Calculated properties

PtCu (space group P4/mmm), P = 9 GPa
functional: r²SCAN
average DOS within approximately ±0.2 eV of the Fermi level: 0.770 states/eV per atom
mean Fermi speed: 4.484 10⁵ m/s

Ga2TeSe (space group Cm)
functional: LDA
average DOS within approximately ±0.2 eV of the Fermi level: 0.018 states/eV per atom

PdBi2 (space group P31m)
functional: GGA-PBE
average DOS within approximately ±0.2 eV of the Fermi level: 0.431 states/eV per atom

WCu (space group P4/nmm), using the TiCu cell parameters
functional: GGA-PBEsol
average DOS within approximately ±0.2 eV of the Fermi level: 0.689 states/eV per atom
mean Fermi speed: 3.520 10⁵ m/s

Ga2NP (space group P3m1), -1% biaxial strain in the (0001) plane
functional: SCAN
average DOS within approximately ±0.2 eV of the Fermi level: 0.075 states/eV per atom

NiFe (space group R-3m)
functional: revPBE
average DOS within approximately ±0.2 eV of the Fermi level: 0.973 states/eV per atom
mean Fermi speed: 3.325 10⁵ m/s
spin polarisation of the electronic states near the Fermi level: -67.03 %
maximum local spin moment: 2.701 μ_B
relative energy vs. the P4/mmm polymorph: 72.87 meV atom⁻¹
experimental value: Fe0.5Ni0.5 (alloy, Fm-3m): ordered moment = 2.6 μB (for Fe, neutron diffraction and magnetometry)

GaAlNP (space group Pmm2)
functional: GGA-PBE
remark: doubtful
average DOS within approximately ±0.2 eV of the Fermi level: 0.038 states/eV per atom

Ni4GeSi3 (space group Pm), +1.6% (001) biaxial strain
functional: r²SCAN
average DOS within approximately ±0.2 eV of the Fermi level: 0.265 states/eV per atom

Au2CuSn (space group C2/m), at 0.5 GPa
functional: GGA-PBEsol
average DOS within approximately ±0.2 eV of the Fermi level: 0.274 states/eV per atom
mean Fermi speed: 9.123 10⁵ m/s

β-Co
functional: revPBE
average DOS within approximately ±0.2 eV of the Fermi level: 1.119 states/eV per atom
mean Fermi speed: 3.847 10⁵ m/s
spin polarisation of the electronic states near the Fermi level: -73.44 %
maximum local spin moment: 1.685 μ_B
experimental value: Co (cubic close-packed (fcc), nanocrystalline, Fm-3m): ordered moment = 1.8 μB (film, 21.6 nm, for Co, 300 K, SQUID magnetometry)

La2IrSn4 (space group Amm2), +1% (010) biaxial strain
functional: GGA-PBEsol
average DOS within approximately ±0.2 eV of the Fermi level: 0.555 states/eV per atom
elastic strain energy: 1.688 meV atom⁻¹
mean in-plane normal stress in the tension-positive convention: 1.195 GPa

Zr6PtGa2 (space group P-62m)
functional: revPBE
average DOS within approximately ±0.2 eV of the Fermi level: 1.066 states/eV per atom